DFT results

* ordered Sn₀.₅Si₀.₅O₂ (space group I4₁/amd, no. 141), (310) face: r²SCAN surface energy 1.23 J/m2
* Hf3N4 (space group Pnma): HSE06 computed least direct gap 1.16 eV, computed band gap with spin-orbit coupling 1.10 eV; vs lab value: Hf3N4 (I-43d): band gap = 1.8 eV (at an unstated temperature, by x-ray absorption and emission); Hf3N4 (cubic (c-Hf3N4), I-43d): band gap = 1.8 eV
* Na₄PbMgIn₂Se₂S₆ (space group P2/m, no. 10): HSE06 computed band gap 0.38 eV
* Cu₂Cd₃Ge₄S₁₂ (space group I4̄, no. 82), (100) face: r²SCAN surface energy 0.81 J/m2
* BaBi₂V₄O₁₆ (space group P3̄, no. 147): r2SCAN+rVV10 bulk modulus 33 GPa
* Ge₃Se₅F₂ (space group P2₁, no. 4), (001) face: HSE06, as a correction to r2SCAN+rVV10 (remark: the crystal distorts in a learned potential) ionisation energy by HSE06 at the most stable face 8.06 eV, electron affinity by HSE06 5.73 eV
* NiP₂ (space group Pbca, no. 61): r²SCAN formation energy -0.44 eV/atom; vs lab value: NiP2 (C2/c): formation enthalpy = -30.9 kcal/mol (298 K)
* La2SnO (space group Cmcm), (131) surface: r²SCAN surface energy 0.80 J/m2
* ordered Hf₀.₅Zr₀.₅O₂ (space group P2₁/c, no. 14): r²SCAN shear modulus 104 GPa, Young's modulus 269 GPa
* Zn₄Be₃Si₃O₁₂ (space group P4̄3n, no. 218): r²SCAN density 3.88 g/cm³, energy above competing phases 86 meV/atom, cohesive energy 5.40 eV/atom
* PbGaF₇ (space group P2₁, no. 4): r²SCAN density 6.03 g/cm³, energy above competing phases 29 meV/atom, cohesive energy 3.72 eV/atom
* In₂Sn₂O₇ (space group Fd3̄m, no. 227): HSE06 computed band gap 1.98 eV
* ScHf6TaGe16 (space group C2): r²SCAN computed band gap 0.00 eV
* Ag₂CrO₂ (space group P3̄m1, no. 164): r²SCAN (remark: the crystal is unstable) energy to give off O2 2.19 eV per molecule
* Cr₂Al (space group I4/mmm, no. 139), (110) face: r²SCAN work function 4.79 eV
* Sr₁₆Ti₆IrNbO₃₂ (space group P1̄, no. 2): r2SCANh computed band gap 2.00 eV
* NaSc₆HfTa₂C₆Cl₆ (space group C2/m, no. 12): r²SCAN density 5.18 g/cm³, cohesive energy 6.15 eV/atom, states at Fermi level 0.139 per eV per atom
* CsTi₆Ru₈Os₈Al₈As₂ (space group P4/mmm, no. 123): r²SCAN formation energy -0.65 eV/atom
* W₂MoGe (space group P4/nmm, no. 129), (001) face: r²SCAN work function 4.52 eV
* HfCoP (space group Pnma), (101) surface, no spin: r2SCAN+rVV10 surface energy 2.56 J/m2
* RaBa23Bi15O60(NO4) (space group R3m): r²SCAN volume 18.3 Å³/atom
* La₂Pb₅Sn₃ (space group P4/mmm, no. 123): r²SCAN volume 29.7 Å³/atom
* GdCuHg10Se4S8 (space group P1): r2SCAN+rVV10 formation energy -0.39 eV/atom
* RbTb₂AsTe₂ (space group P3̄m1, no. 164): HSE06 (remark: 4f levels left out) computed least direct gap 1.86 eV, computed band gap with spin-orbit coupling 0.48 eV